Ca2 Co3 Sb4 (space group #139) | DFT-PBE | E_f: -0.4 eV atom⁻¹
ordered Ta0.4Nb0.6C (space group #166) | DFT (r2SCAN) | E_f: -0.7 eV atom⁻¹
Fe3Co2Ni (space group Cmmm) | EAM (force field) (remark: doubtful: it relaxed to a cell whose proportions differ from the given one's by over 8%; without LO-TO splitting) | highest Γ-point phonon frequency: 310 cm^-1
Ga1 S1, two-dimensional (2D) nanosheet | DFT-PBEsol | ionisation energy: 6.3 eV
Se (space group #152) | r2SCAN+D4 (remark: doubtful: it relaxed to a cell whose proportions differ from the given one's by over 8%) | C33: 87.71 GPa | C44: 20.34 GPa | Poisson's ratio ν_H in the Hill approximation: 0.266; vs expt.: C33 = 74.1 GPa, C44 = 18.3 GPa (single crystal), Poisson's ratio = 0.27
Pt1 Te4 V1 (space group #164) | DFT-PBEsol | ρ: 8.420 g/cc | average nearest-neighbor distance: 2.695 Å | lattice parameter along the a axis: 3.917 Å | lattice parameter c: 11.23 Å | average V-site bond length (6 nearest neighbors): 2.727 Å
Mn2 Ni1 S2 Se1 (space group #156) | PET-OMat-S (machine-learned potential) | G_Hill: 38.99 GPa | VRH-averaged elastic modulus E: 95.69 GPa | C11: 107.6 GPa | C12: 19.41 GPa | C13: 39.87 GPa | C33: 116.5 GPa
Fe1 Ni5 (space group #164) | WC | magnetization M: 0.9 μB/atom
Ge2 Pd1 Ru1 (space group #4) | DFT-PBE | minimum distance from Pd to its nearest neighbors: 2.540 Å | largest Pd–ligand distance in the first coordination shell: 3.081 Å
ordered Mg0.5Zn0.5O (space group #156), ordering with P3m1 symmetry, 17% of pairs unlike | DFT (LDA) | lattice parameter along the a axis: 3.227 Å | lattice parameter c: 15.26 Å | ρ: 4.405 g/cc | average nearest-neighbor distance: 1.951 Å
Cu1 In1 Sn2 (space group #164) | PET-OMat-S (machine-learned potential) | incompressibility: 42 GPa
Pt2SSe3 (space group P3m1), +2.4% uniaxial strain along [11-20] | PBE+D3(BJ) | lattice parameter along the a axis: 3.727 Å | lattice parameter c: 9.440 Å | ρ: 9.496 g/cc | average nearest-neighbor distance: 2.483 Å | minimum distance from Pt to its nearest neighbors: 2.434 Å | largest Pt–ligand distance in the first coordination shell: 2.528 Å
Ba1 Fe2 O8 P2 (space group #2), +2.4% [010] uniaxial strain, lateral dimensions fixed | LDA+U | largest local spin magnetic moment μ_spin: 3.643 μB; vs expt.: unstrained Ba1 Fe2 O8 P2 (R-3): ordered moment = 5 μB (for Fe, powder neutron diffraction)
Co1 Ni1 Ru1 Si6 (space group #156), uniaxial strain ε = +1% along [11-20] | PET-OMat-S (machine-learned potential) | volume per atom: 14 Å3/atom
Hf1 O8 Si2 Sn1 (space group #3) | DFT-PBE | E_f: -2.4 eV atom⁻¹
half-Heusler ErNiSb, biaxially strained by -0.75% in the (001) plane | DFT (r2SCAN) (remark: doubtful) | density of states N(E) averaged over approximately E_F ± 0.2 eV: 0.325 states/eV per atom | electron spin polarization in an energy window around E_F: -80.35 %